Computed values

Formula, Symmetry, System, Method, Remark, Volume [Å³ per atom], experimental value
TiGe, F-43m, -, MS2, -, 24.3, -
NiAs-type chromium antimonide, -, -, PBEsol, -, 19.3, volume = 19.88 Å³/atom (diffraction)
Pb2MoWO8, I-4, -3% uniaxial strain along [110], PBEsol, -, 14.6, -
gallium oxide, P-3m1, -, PBE, doubtful: it relaxed to a cell whose proportions differ from the given one's by over 8%, 11.8, "Ga2O3 (C2/m): volume = 10.44 Å³/atom (273 K, diffraction)"
InB3N2P2, P21/m, -, PBE+D3(BJ), -, 13.5, -
CsCl-type CsI, Pm-3m, -, LDA, -, 43.4, volume = 47.62 Å³/atom (diffraction)
CoNi2Si6, Immm, +2% uniaxial strain along [010], GFN1-xTB (tight binding), -, 14.4, -
InH3, P-3m1, at 12 GPa, LDA, -, 9.0, -
Mg4CdSnO6, P-3m1, -, PET-OMat-S (machine-learned potential), -, 11.3, -
RuAg, P-6m2, -, revPBE, -, 16.1, -
CoFe, Amm2, -, PBE, -, 11.4, CoFe (Pm-3m): volume = 11.66 Å³/atom (diffraction)
LiSrZrNbO6, F-43m, -, SevenNet-l3i5 (machine-learned potential), -, 13.8, -
Y2HfGeO7, Cm, at 5 GPa, r2SCAN, -, 11.9, -
Hf5CN4, R-3m, -, PET-OMat-S (machine-learned potential), -, 11.8, -
Ta2Nb2MoC5, R-3m, +2% biaxial strain in the (0001) plane, PET-MAD-S 1.6 (machine-learned potential), -, 11.3, -
KBa4Sb3O, I4/mcm, +2% uniaxial strain along [001], PBE, -, 37.9, -
thallium monoselenide, P63/mmc, -, PBE, -, 34.1, TlSe (I4/mcm): volume = 28.02 Å³/atom (diffraction)
Al2PAs, R3m, -, r2SCAN, -, 21.7, -
V2O5, I4/mmm, -, PBEsol, -, 15.3, "V2O5 (Pmmn): volume = 12.80 Å³/atom (292 K, diffraction)"
ZrMoO5, Pm, +1% biaxial strain in the (010) plane, PBE, -, 14.3, -
Nb8CN7, C2/m, -0.5% uniaxial strain along [100], r2SCAN, -, 10.7, -
TiWO5, Pmn21, +1.2% biaxial strain in the (001) plane, PBE, -, 13.7, -
In3P2As, P3m1, -, r2SCAN, -, 26.6, -
Ba2SbI, P3m1, -, SCAN, -, 52.8, -